ZnSn₃O₄ (space group P4mm); r2SCAN+rVV10; a: 3.815 Å; lattice constant c: 9.366 Å; calculated density: 5.913 g/cm3; mean distance to the closest neighbouring atom: 2.127 Å; d_min(Sn–first shell): 2.197 Å; maximum first-shell Sn–neighbour separation r_max: 2.243 Å
Sn₄SSe₅Te₂ (space group P3m1), (0001) in-plane biaxial strain of +3%; PBE+D3(BJ); a: 3.978 Å; lattice constant c: 23.41 Å; calculated density: 5.989 g/cm3; mean distance to the closest neighbouring atom: 2.788 Å; d_min(Te–first shell): 2.928 Å; maximum first-shell Te–neighbour separation r_max: 2.939 Å
Hf₃Zr₃C₂N₂ (space group Pm), (010) in-plane biaxial strain of +0.8%; DFT-LDA; a: 5.663 Å; b-axis length: 3.221 Å; lattice constant c: 8.055 Å; calculated density: 10.04 g/cm3; mean distance to the closest neighbouring atom: 2.235 Å; d_min(N–first shell): 2.204 Å
CsRbGa₆ (space group Cm); DFT (PBEsol); a: 16.33 Å; b-axis length: 6.337 Å; lattice constant c: 12.68 Å; calculated density: 5.247 g/cm3; mean distance to the closest neighbouring atom: 2.816 Å; β (conventional cell): 112.8 degrees
Hf₂ZrNbO₈ (space group Pmm2); DFT (PBE); a: 3.591 Å; b-axis length: 3.592 Å; lattice constant c: 10.40 Å; calculated density: 8.281 g/cm3; mean distance to the closest neighbouring atom: 2.061 Å; d_min(O–first shell): 2.043 Å
Na₂Si₂Se₅ (space group Cmcm), (100) in-plane biaxial strain of -2.25%; DFT (PBEsol); a: 13.54 Å; b-axis length: 12.85 Å; lattice constant c: 10.61 Å; calculated density: 3.577 g/cm3; mean distance to the closest neighbouring atom: 2.411 Å; d_min(Na–first shell): 2.939 Å [experiment: unstrained Na2Si2Se5 (phase not stated): density = 3.47 g/cm³ (orthorhombic, experimental density)]
BaPbTi₂O₆ (space group P4/mmm); DFT (PBEsol); a: 3.952 Å; lattice constant c: 7.890 Å; calculated density: 7.228 g/cm3; mean distance to the closest neighbouring atom: 2.130 Å; d_min(Ti–first shell): 1.945 Å; maximum first-shell Ti–neighbour separation r_max: 2.000 Å
cubic perovskite strontium cobaltite, (111) in-plane biaxial strain of -2%; DFT (PBEsol); a: 3.751 Å; calculated density: 6.128 g/cm3; mean distance to the closest neighbouring atom: 2.025 Å; d_min(Co–first shell): 1.875 Å; maximum first-shell Co–neighbour separation r_max: 1.875 Å; strain perpendicular to the (111) plane: 1.412 % [experiment: SrCoO3 (cubic perovskite, Pm-3m): a = 3.836 Å (polycrystal, high-pressure synthesis); unstrained SrCoO3 (perovskite, Pm-3m): density = 5.605 g/cm³ (from unit-cell volume)]
Nb₇Ni₆ μ phase; DFT (PBE); a: 4.927 Å; lattice constant c: 26.93 Å; calculated density: 8.820 g/cm3; mean distance to the closest neighbouring atom: 2.568 Å; d_min(Nb–first shell): 2.560 Å; maximum first-shell Nb–neighbour separation r_max: 3.158 Å
Hf₂TiNb₂N₅ (space group Immm); DFT (PBEsol); a: 3.109 Å; b-axis length: 4.396 Å; lattice constant c: 15.53 Å; calculated density: 10.34 g/cm3; mean distance to the closest neighbouring atom: 2.173 Å; d_min(Ti–first shell): 2.141 Å
WMoS₂Se₂ (space group P6̄m2), (0001) in-plane biaxial strain of -1.5%; PBE+D3(BJ); a: 3.163 Å; lattice constant c: 12.52 Å; calculated density: 7.681 g/cm3; mean distance to the closest neighbouring atom: 2.459 Å; d_min(S–first shell): 2.410 Å; maximum first-shell S–neighbour separation r_max: 2.410 Å
tungsten disulfide, sheet; DFT (PBEsol); a: 3.146 Å; mean distance to the closest neighbouring atom: 2.399 Å; thickness between the outermost atoms: 3.136 Å
HfZrSiGeTe8, sheet; DFT (PBE); a: 4.006 Å; b-axis length: 11.03 Å; mean distance to the closest neighbouring atom: 2.731 Å; thickness between the outermost atoms: 7.416 Å; d_min(Te–first shell): 2.642 Å; maximum first-shell Te–neighbour separation r_max: 3.002 Å
BePbSSe (space group P3m1); rev-vdW-DF2; a: 3.784 Å; lattice constant c: 7.827 Å; calculated density: 5.599 g/cm3; mean distance to the closest neighbouring atom: 2.338 Å
Ti₄CN₃ (space group Cmmm); DFT (r2SCAN); a: 6.033 Å; b-axis length: 8.526 Å; lattice constant c: 3.010 Å; calculated density: 5.266 g/cm3; mean distance to the closest neighbouring atom: 2.121 Å; d_min(Ti–first shell): 2.108 Å
BiNbC₂ (space group P6₃mc), external pressure of 0.5 GPa; PBE+D3(BJ); a: 3.450 Å; lattice constant c: 14.09 Å; calculated density: 7.451 g/cm3; mean distance to the closest neighbouring atom: 2.115 Å; d_min(C–first shell): 2.052 Å; maximum first-shell C–neighbour separation r_max: 2.299 Å
MgAl2CGe (space group P3m1); DFT (r2SCAN); a: 3.748 Å; lattice constant c: 6.295 Å; calculated density: 3.533 g/cm3; mean distance to the closest neighbouring atom: 2.276 Å; d_min(Mg–first shell): 2.687 Å; maximum first-shell Mg–neighbour separation r_max: 2.937 Å
Ba₂BiNbO₆ (space group P4/mmm), external pressure of 16 GPa; DFT (PBE); a: 4.176 Å; lattice constant c: 8.310 Å; calculated density: 7.706 g/cm3; mean distance to the closest neighbouring atom: 2.198 Å; d_min(Nb–first shell): 1.899 Å; maximum first-shell Nb–neighbour separation r_max: 2.088 Å
rutile-type rhodium dioxide; DFT (PBEsol); a: 4.465 Å; lattice constant c: 3.079 Å; calculated density: 7.299 g/cm3; mean distance to the closest neighbouring atom: 1.939 Å; smallest separation between any rhodium atom and another atom: 1.939 Å [experiment: a = 4.486, c = 3.088 Å (powder), density = 7.2 g/cm³ (tetragonal, 298 K)]
CuAlI₃Br (space group Cm), external pressure of 0.5 GPa; PBE+D3(BJ); a: 12.97 Å; b-axis length: 3.878 Å; lattice constant c: 6.947 Å; calculated density: 5.325 g/cm3; mean distance to the closest neighbouring atom: 2.652 Å; maximum first-shell Cu–neighbour separation r_max: 2.824 Å
Co₂ZrO₅ (space group Cmcm); PBE+U; a: 3.697 Å; b-axis length: 10.17 Å; lattice constant c: 10.52 Å
SbVAs₂Br₂ (space group P6̄m2); PBE+D3(BJ); a: 3.652 Å; lattice constant c: 12.66 Å; calculated density: 5.481 g/cm3; mean distance to the closest neighbouring atom: 2.742 Å
GeHg₂SnO₅ (space group P3m1), external pressure of 3 GPa; r2SCAN+D3(BJ); a: 3.039 Å; lattice constant c: 15.40 Å; calculated density: 9.067 g/cm3; mean distance to the closest neighbouring atom: 2.140 Å; d_min(O–first shell): 1.967 Å; maximum first-shell O–neighbour separation r_max: 2.403 Å
Hf₃ZrS₅Se₃ (space group Cm), (100) in-plane biaxial strain of -0.5%; r2SCAN+D3(BJ); a: 24.97 Å; b-axis length: 3.666 Å; lattice constant c: 6.344 Å; calculated density: 6.045 g/cm3; mean distance to the closest neighbouring atom: 2.569 Å; d_min(Zr–first shell): 2.551 Å